Simulation summary

According to DFT-r2SCAN, Ba(O$_2$)$_3$ (C2/c) (remark: without LO-TO splitting) has a highest zone-center phonon of 1388 cm⁻¹.
At the r²SCAN+U level, CoMnO$_3$ (R$\bar{3}$) (remark: without LO-TO splitting) shows a highest zone-center phonon of 666 cm⁻¹.
At the DFT-r2SCAN level, Cu2MgO4 (R3m) (remark: without LO-TO splitting) shows a highest zone-center phonon of 671 cm⁻¹.
At the r²SCAN+rVV10 level, CrP2Se6 (R3) (remark: without LO-TO splitting) shows a highest zone-center phonon of 493 cm⁻¹.
At the r²SCAN+rVV10 level, Na$_3$YBr$_6$ (P2$_1$/c) (remark: without LO-TO splitting) shows a highest zone-center phonon of 215 cm⁻¹.
At the DFT-r2SCAN level, L12 Mn3Ir (Pm-3m) (remark: without LO-TO splitting) shows a highest zone-center phonon of 275 cm⁻¹.
In experiments on Bi7O5F11 (C2), the highest zone-centre phonon is 595 cm⁻¹ (Raman spectroscopy). According to DFT-r2SCAN, Bi7O5F11 (C2) (remark: without LO-TO splitting) has a highest zone-center phonon of 595 cm⁻¹.
At the DFT-r2SCAN level, FeCo$_6$Ga$_5$ (Cmmm) (remark: without LO-TO splitting) shows a highest zone-center phonon of 281 cm⁻¹.